First-principles data

crystal & symmetry & system & functional & remark & result & lab value \\
\hline
Ir5 Nb4 V1(110) & P4/mmm & film thickness 8.0 Å & LDA & - & vacuum work function 4.4 eV & - \\
Ag1 Al2 Ti1 & I$\bar{4}$m2 & neutral Al vacancy (V$_{\mathrm{Al}}$) (site 2 of 2), 36-atom supercell, elemental reference states & HSE06 & doubtful: it includes the strain energy of another functional's geometry & formation energy 1.8 eV & - \\
ZrTa3V8 & P3m1 & - & HSE06 & - & electronic DOS in a window of about ±0.4 eV centered on the Fermi energy 0.936 states/eV per atom & - \\
HgBi2 & P-3m1 & (10-11) surface, 9.4 Å film & v2-sregTM & - & vacuum work function 4.0 eV & - \\
L21 TiNi$_2$Ga & - & - & SevenNet-l3i5 (machine-learned potential) & - & mean atomic volume 13 Å³ per atom & volume = 12.71 Å³/atom (diffraction) \\
Sn3PtS4Se4 & P3m1 & Sb substituting for Sn (site 1 of 3), 1 in 9 & PET-MAD-S 1.6 (machine-learned potential) & doubtful: it includes the strain energy of another functional's geometry & ΔE$_{sub}$ 0.7 eV & - \\
manganese(II) fluorosulfate & P$\bar{3}$ & neutral O vacancy (V$_{\mathrm{O}}$), simulation box of 33 atoms & PBEsol+DMFT & - & largest persistent d-electron local moment in the paramagnet 4.857 μB; largest instantaneous d-shell magnetic moment 4.871 μB & - \\
Pd2 Se6 Te1 & P$\bar{3}$1m & - & SevenNet-l3i5 (machine-learned potential) & - & elastic stiffness coefficient c$_{44}$ 4.57 GPa; Hill-averaged Poisson ratio 0.356; longitudinal sound velocity v$_l$ (polycrystalline) 2.328 km/s; transverse wave speed c$_T$ in a polycrystalline solid 1.101 km/s; Debye temperature from elastic wave velocities 131.3 K & - \\
Cu1 O2 Sr1 & Cmcm & substitutional Nb on the Cu site (Nb$_{\mathrm{Cu}}$), 1 of 8 replaced & GGA-PBEsol & - & ΔE$_{sub}$ -3.7 eV & - \\
C5 Hf1 Zr4 & I4/mmm & neutral C vacancy (V$_{\mathrm{C}}$) (next to 4 Hf and 2 Zr), 50-atom supercell, elemental reference states & PET-MAD-S 1.6 (machine-learned potential) & - & formation energy 1.1 eV & - \\
CaNbB4 & - & (11-20) film, about 8 Å thick, with Ba for the outermost Ca & GGA-PBEsol & - & vacuum work function 2.6 eV & - \\
C13 Cd11 N26 Sr2 & P$\bar{1}$ & short dopant–dopant distance & HISS & - & calculated widest DOS gap near the Fermi level E$_F$ 4.314 eV; calculated occupied-unoccupied gap 4.314 eV & - \\
Ag1 Cs1 S3 & C2/c & substitutional Br on the S site (Br$_{\mathrm{S}}$) (6-fold site), 1 of 24 replaced & HSE06 & - & calculated widest DOS gap near the Fermi level E$_F$ 2.189 eV; calculated occupied-unoccupied gap 0.000 eV & - \\
C3 Ti5 V1 & Cmmm & - & rev-vdW-DF2 & - & electronic DOS in a window of about ±0.4 eV centered on the Fermi energy 0.669 states/eV per atom & - \\
silver bismuth tungstate & C2/m & neutral native Ag interstitial (Ag$_{\mathrm{i}}$), simulation box of 24 atoms & r²SCAN & - & calculated widest DOS gap near the Fermi level E$_F$ 2.577 eV; calculated occupied-unoccupied gap 0.000 eV & - \\
Ta2NbMoCo8 & P3m1 & neutral B interstitial, 36-atom cell & r²SCAN & doubtful: two programs disagree under PBEsol & total spin magnetic moment of the cell 40.21 μB & - \\
La2Rh5B4 & Fmmm & - & HISS+SOC & - & calculated band gap E$_g$ 0.0 eV & - \\
cotunnite-type calcium difluoride & - & neutral H at an interstitial site (H$_{\mathrm{i}}$), simulation box of 24 atoms & GGA-PBEsol & doubtful & calculated widest DOS gap near the Fermi level E$_F$ 2.688 eV & undoped CaF2 (Fm-3m): band gap = 11.8 eV (indirect) \\
Mo1 Ti3 & Imma & - & PET-OMAD-S (machine-learned potential) & - & mean atomic volume 16 Å³ per atom & - \\
Pt7Au2 & P-31m & (10-10) surface, 8.4 Å film & r²SCAN & - & surface energy per unit area 1.8 J/m² & - \\
La5 Sn1 Zn2 & I4/mcm & neutral Sn-on-Zn antisite (Sn$_{\mathrm{Zn}}$), 32-atom supercell, elemental reference states & HSE06 & doubtful: it includes the strain energy of another functional's geometry & formation energy -1.5 eV & - \\
B2 CoGa & Pm-3m & Zr substituting for Ga, 1 in 16 & r²SCAN & doubtful: the cells may be in different spin or electronic states, so their differences needn't come from the stated change & volume change per atom 3.383 % & - \\
Ge5 Si2 & R3m & neutral Ge vacancy (V$_{\mathrm{Ge}}$) (site 3 of 10), simulation box of 42 atoms & HSE06 & doubtful: the run may have ended in a false, metastable or unconverged electronic or spin state & calculated occupied-unoccupied gap 0.000 eV & - \\
Au4 V1 & Fmmm & neutral H at an interstitial site (H$_{\mathrm{i}}$), 30-site supercell, μ_V at the V-rich limit & r²SCAN & - & formation energy 0.9 eV & - \\